Calculated properties

hexagonal MnAl6Si2 (P-62m); HSE06; bulk modulus 107 GPa
rhombohedral AsInS2 (R3m); LDA (remark: doubtful: it relaxed to a cell whose proportions differ from the given one's by over 8%); bulk modulus 41 GPa
cubic Sc2Sn2O7 (Fd-3m); SevenNet-l3i5 (machine-learned potential); bulk modulus 169 GPa
orthorhombic PdPt6Ni5 (Immm); EAM (force field); bulk modulus 224 GPa
rhombohedral AgAu3Al4O8 (R-3m); r²SCAN; bulk modulus 189 GPa
Sc4GeSe3 (P2/c); PET-OMAD-S (machine-learned potential); bulk modulus 79 GPa
rhombohedral Hf4Mo (R-3m); HSE06; bulk modulus 125 GPa
rhombohedral CdAlAsTe (R3m); LDA; bulk modulus 60 GPa
trigonal Hg4S2SeTe (P3m1); PET-MAD-S 1.6 (machine-learned potential); bulk modulus 47 GPa
tetragonal Mn3FePt4 (P4/mmm); PET-OMat-S (machine-learned potential) (remark: not the ground state); bulk modulus 165 GPa
tetragonal FeCoIn (I4mm); MACE-MPA-0 (machine-learned potential); bulk modulus 118 GPa
TiCoCuZn (F-43m); r²SCAN; bulk modulus 148 GPa
monoclinic Ag5Mg3 (C2/m); PET-OMAD-S (machine-learned potential); bulk modulus 77 GPa
orthorhombic NbMoSe4 (Pmmn); rVV10; bulk modulus 48 GPa
triclinic C6H5IN2 (P-1); rVV10; bulk modulus 9 GPa
tetragonal CuGaCl4 (I-4); PET-MAD-S 1.6 (machine-learned potential); bulk modulus 11 GPa
tetragonal ZrPt5Ag2 (I4/mmm); MACE-MPA-0 (machine-learned potential); bulk modulus 154 GPa
cubic La6C2SnSb (Fm-3m); HSE06; bulk modulus 68 GPa
orthorhombic YPd5Ge2 (Immm); PET-OMat-S (machine-learned potential); bulk modulus 131 GPa
TaB (Pnma); PET-MAD-S 1.6 (machine-learned potential); bulk modulus 247 GPa [expt.: TaB (Cmcm): bulk modulus = 302 GPa (compression measurement)]
hexagonal Au2SnBi (P-6m2); PET-OMat-S (machine-learned potential); bulk modulus 65 GPa
cubic Ta3Ru (Pm-3n); PET-OMat-S (machine-learned potential); bulk modulus 214 GPa
CdPtSn (F-43m); r²SCAN; bulk modulus 106 GPa
monoclinic C5H13Cl3N2Cd (P2_1); SevenNet-0+D3(BJ) (machine-learned potential); bulk modulus 15 GPa